DFT results

Crystal; Symmetry; Case; Functional; Volume [Å³/atom]; lab value
rhodium silicide; P2₁/c; -2.4% [001] uniaxial strain; DFT (PBE); 13.4; unstrained RhSi (P21/c): volume = 13.04 Å³/atom (diffraction)
LiPrTl2; R-3m; -3.6% biaxial strain in the (10-10) plane; MACE-MPA-0 (machine-learned potential); 26.1; -
Bi₂RuAlO₆; R3̄; -; DFT (PBEsol); 11.5; -
Mg₃InGaO₆; R3m; -1.5% [0001] uniaxial strain; DFT (PBEsol); 11.7; -
YLuSi2O7; C2/m; -0.5% biaxial strain in the (100) plane; PET-OMat-S (machine-learned potential); 12.9; -
RuCo4Si10; R-3m; +3% uniaxial strain along [0001]; PET-OMat-S (machine-learned potential); 13.4; -
3C-silicon carbide; F4̄3m; +2% [110] uniaxial strain; vdW-DF-cx; 10.7; unstrained SiC (F-43m): volume = 10.35 Å³/atom (diffraction)
GeSiO₄; P6₃; biaxially strained by -0.5% in the (0001) plane; MACE-MPA-0 (machine-learned potential); 17.0; -